Computed values

When the neutral Al vacancy (VAl) (next to 2 As and 2 Sb) in monoclinic AlIn$_{2}$AsSb$_{2}$ (Pm) (24-atom supercell) is calculated with DFT-HSE06, the calculated widest DOS gap near the Fermi level E$_{F}$ is 0.341 eV and the calculated gap between the highest occupied and lowest unoccupied levels is 0.000 eV. We ran DFT-HSE06 on rhombohedral LuKO$_{2}$ (R$\bar{3}$m) and found that its calculated widest DOS gap near the Fermi level E$_{F}$ is 5.473 eV and its calculated gap between the highest occupied and lowest unoccupied levels is 5.473 eV. We ran DFT-HSE06 on Si-site Bi (BiSi) (site 1 of 2) in two-layer pseudowollastonite (CaSiO$_{3}$) (site fraction 1/6) (remark: doubtful) and found that its calculated widest DOS gap near the Fermi level E$_{F}$ is 2.432 eV. When monoclinic ordered Ba$_{0.5}$Sr$_{0.5}$SnSe$_{2}$ (P2/m) is calculated with DFT (LDA), the calculated widest DOS gap near the Fermi level E$_{F}$ is 0.999 eV and the calculated gap between the highest occupied and lowest unoccupied levels is 0.999 eV. We ran DD-r²SCANH on Mg-site Ag (AgMg) in orthorhombic In$_{2}$MgO$_{4}$ (Imma) (site fraction 1/4) (remark: doubtful) and found that its calculated widest DOS gap near the Fermi level E$_{F}$ is 2.471 eV. We ran DFT-HSE06 on orthorhombic ordered Ga$_{0.5}$Al$_{0.5}$Sb (Pmm2) and found that its calculated widest DOS gap near the Fermi level E$_{F}$ is 1.244 eV and its calculated gap between the highest occupied and lowest unoccupied levels is 1.244 eV. When La_Sr in NaSrRhF6 (No. 149) (with 16.7% lanthanum) is calculated with DFT-HSE06, the calculated widest DOS gap near the Fermi level E$_{F}$ is 3.836 eV, the calculated gap between the highest occupied and lowest unoccupied levels is 0.000 eV, the net spin magnetisation per cell is 1 μ_B and the highest spin magnetic moment among all atomic sites is 0.131 μ_B. When LiScTi2O6 (R3) is calculated with DFT-PBEsol, the calculated widest DOS gap near the Fermi level E$_{F}$ is 3.292 eV and the calculated gap between the highest occupied and lowest unoccupied levels is 3.292 eV. When undoped InYO3 (P63cm) is measured, the band gap is 3.8 eV (powder, diffuse reflectance edge). We ran DFT-HSE06 on In-site Nb (NbIn) in hexagonal InYO$_{3}$ (P6$_{3}$cm) (site fraction 1/6) and found that its calculated widest DOS gap near the Fermi level E$_{F}$ is 2.207 eV and its calculated gap between the highest occupied and lowest unoccupied levels is 1.293 eV. When TiO2 (Pbcn) is measured, the optical gap is 3.18 eV (nanostructure, roughly, taken as an indirect gap, at an unstated temperature, by EELS and diffuse reflectance, on a nanocrystalline powder). When TiO$_{2}$-II is calculated with HSE12, the calculated widest DOS gap near the Fermi level E$_{F}$ is 4.766 eV and the calculated gap between the highest occupied and lowest unoccupied levels is 4.766 eV. When Te-site S (STe) (site 1 of 3) in orthorhombic ordered Hg$_{0.25}$Zn$_{0.75}$Te (Pmn2$_{1}$) (site fraction 1/16) is calculated with mBEEF, the calculated widest DOS gap near the Fermi level E$_{F}$ is 1.001 eV and the calculated gap between the highest occupied and lowest unoccupied levels is 1.001 eV. When the neutral P vacancy (VP) (site 1 of 2) in triclinic P$_{2}$S$_{7}$ (P$\bar{1}$) (36-atom supercell) is calculated with rVV10 (remark: doubtful), the calculated widest DOS gap near the Fermi level E$_{F}$ is 0.746 eV. When undoped SnPbS3 (orthorhombic, Pnma) is measured, the band gap is 1.05 eV. When Sn-site Bi (BiSn) in suredaite (SnPbS$_{3}$) (site fraction 1/8) is calculated with DFT-HSE06 (remark: doubtful: a hybrid seldom loses a moment, so this one has probably kept a false state from its start), the calculated widest DOS gap near the Fermi level E$_{F}$ is 1.279 eV, the calculated gap between the highest occupied and lowest unoccupied levels is 0.000 eV, the net spin magnetisation per cell is 0.000 μ_B and the highest spin magnetic moment among all atomic sites is 0.000 μ_B. When a neutral fluorine-site vacancy in sodium hexafluorobismuthate (NaBiF6) (R-3, No. 148) (32 atoms/cell) is calculated with DFT-PBEsol (remark: doubtful: it relaxed to a cell whose proportions differ from the given one's by over 8%), the calculated widest DOS gap near the Fermi level E$_{F}$ is 3.352 eV and the calculated gap between the highest occupied and lowest unoccupied levels is 0.452 eV. When Zn substituting for In (site 2 of 2) in In3Ga5Sb8 (P-4m2) (1 in 6) is calculated with DFT-HSE06, the calculated widest DOS gap near the Fermi level E$_{F}$ is 0.415 eV and the calculated gap between the highest occupied and lowest unoccupied levels is 0.000 eV. When rhombohedral Te$_{4}$O$_{9}$ (R$\bar{3}$) is calculated with DD-PBE0, the calculated widest DOS gap near the Fermi level E$_{F}$ is 3.837 eV and the calculated gap between the highest occupied and lowest unoccupied levels is 3.837 eV.